Calculated properties

With MACE-MPA-0 (machine-learned potential), we obtain for MnVCaP₂ in I4̄m2, no. 119 (remark: doubtful: it relaxed to a cell whose proportions differ from the given one's by over 8%) a volume of 17 Å3/atom. Calculations on WPt5 in P-62m (at 1.5 GPa) with LDA yield a volume of 15 Å3/atom. With PBEsol, we obtain for OsThH₆ in R3̄m, no. 166 (+2% biaxial strain in the (10-10) plane) a volume of 9 Å3/atom. Calculations on Mg2CuGaSe4 in I-42m with r2SCAN yield a volume of 24 Å3/atom. Calculations on CoMnCrSi in F4̄3m, no. 216 with PBEsol (remark: doubtful) yield a volume of 11 Å3/atom. With PET-OMAD-S (machine-learned potential), we obtain for stannite HgCu₂GeTe₄ in I4̄2m, no. 121 a volume of 28 Å3/atom. Calculations on Al₃In₃Sb₂As₄ in P3m1, no. 156 (at 1 GPa) with MS0 yield a volume of 28 Å3/atom. With LDA, we obtain for zinc-blende CdS a volume of 24 Å3/atom. As measured, it has a volume of 24.81 Å³/atom (diffraction). With r²SCAN+SOC, we obtain for Zn₄HgS₅ in I4̄, no. 82 (-0.8% biaxial strain in the (001) plane) a volume of 21 Å3/atom. With r2SCAN, we obtain for ZnNiLa₂Si₂ in Pmm2, no. 25 a volume of 22 Å3/atom. With HSE06, we obtain for GaInAlCo₄Ge in Pmm2, no. 25 (remark: doubtful) a volume of 13 Å3/atom. Calculations on Sn₅Mg in R32, no. 155 with optPBE-vdW yield a volume of 27 Å3/atom.